crystal	symmetry	theory	calculated bandgap [eV]	experimental value
orthorhombic NaInSTe	I212121	HSE06@PBE	2.43	-
anatase-type ZrO2	-	HSE06	5.60	ZrO2 (P21/c): band gap 5.5 eV